Simulation summary

- cubic BaZrO3 (space group Pm-3m): PBE C33 291 GPa, C44 83.6 GPa, C66 83.6 GPa
- cubic perovskite LiBaF<sub>3</sub>: r2SCAN crystal cohesive energy 5.05 eV/atom
- VOCl (space group Pmmn): r²SCAN+rVV10 (remark: in its own antiferromagnetic order) total magnetic moment per atom 0.00 μ_B/atom
- Ag<sub>5</sub>IO<sub>6</sub> (space group #167): HSE06 theoretical E<sub>gap</sub> 1.12 eV; vs lab value: band gap 1.4 eV (optical)
- Zn<sub>3</sub>In<sub>2</sub>S<sub>6</sub> (space group #156): HSE06 formation energy per atom -0.77 eV/atom
- gamma-TiAl (space group P4/mmm): revTPSS bulk modulus B 122 GPa; vs lab value: TiAl (γ, P4/mmm): bulk modulus 110 GPa (298 K)
- B2 CsI, on the r2SCAN+rVV10 structure: r²SCAN+rVV10 with independent particles and G0W0's gap, at 589 nm index of refraction (n) 1.78, refractive index anisotropy (Δn) 0.000; vs lab value: refractive index 1.79 (single crystal, at 565 nm, Tl-activated)
- rock salt LaP, on the r2SCAN structure: r²SCAN0 theoretical direct band gap 1.29 eV
- TlGaTe<sub>2</sub> (space group #140): optB88-vdW formation energy per atom -0.37 eV/atom
- MnGeP2 (space group I-42d): PBE0 formation energy per atom -0.31 eV/atom
- paramelaconite (Cu<sub>4</sub>O<sub>3</sub>): LAK Cu spin magnetic moment m<sub>s</sub> 0.63 μB; vs lab value: ordered moment 0.46 μB (for Cu, on Cu²⁺, the only magnetic site, by neutron diffraction, on a natural single crystal)
- NiO (space group #225): rev-vdW-DF2 C33 366 GPa, C44 57.1 GPa, C66 57.1 GPa; vs lab value: C44 105 GPa (NaCl-type, 296 K)
- Hf<sub>3</sub>Si<sub>2</sub> (space group #127): rVV10 unit-cell parameter a 7.056 Å, unit-cell edge length c 3.670 Å; vs lab value: a = 7, c = 3.671 Å (U3Si2 type)
- Heusler Ni<sub>2</sub>TiGa: MS2 Ni spin magnetic moment m<sub>s</sub> 0.00 μB, Ti spin magnetic moment m<sub>s</sub> 0.00 μB
- monoclinic HfO2 (space group P21/c): optB86b-vdW formation energy per atom -3.70 eV/atom; vs lab value: formation enthalpy -1145 kJ/mol (monoclinic)
- zinc blende MnS: MS2 mean atomic volume 21.1 Å3/atom; vs lab value: volume 21.95 Å³/atom (diffraction)
- SrAuSi<sub>3</sub> (space group #107): r2SCAN formation energy per atom -0.37 eV/atom
- kotoite-type Ni<sub>3</sub>(BO<sub>3</sub>)<sub>2</sub>, on the r2SCAN+U structure: r²SCAN+U with independent particles and G0W0's gap, at long wavelengths index of refraction (n) 1.87, refractive index anisotropy (Δn) 0.0339
- Cu<sub>2</sub>SnS<sub>3</sub> (space group #9): PBE formation energy per atom -0.34 eV/atom; vs lab value: formation enthalpy -264 kJ/mol (from its formation enthalpy from sulphides)
- Sr<sub>2</sub>SnSe<sub>5</sub> (space group #18): vdW-DF3-opt2 mean atomic volume 26.7 Å3/atom; vs lab value: volume 26.77 Å³/atom (293 K, diffraction)
- rock salt CrN (space group #225): r²SCAN+D4 Cr spin magnetic moment m<sub>s</sub> 2.31 μB; vs lab value: ordered moment 2.4 μB (for Cr, in the orthorhombic phase below the Néel point, by neutron diffraction)
- spinel MnFe<sub>2</sub>O<sub>4</sub> (space group #227): PBE+U C33 202 GPa, C44 76.3 GPa, C66 76.3 GPa
- 3R-CuAlO<sub>2</sub>: r²SCAN+rVV10 static dielectric constant κ 9.0; vs lab value: static permittivity 9.3 (single crystal, in the basal plane, infrared reflectance and fringe fit)
- antifluorite Na<sub>2</sub>S (space group #225): revTPSS mean atomic volume 23.6 Å3/atom; vs lab value: volume 23.39 Å³/atom (diffraction)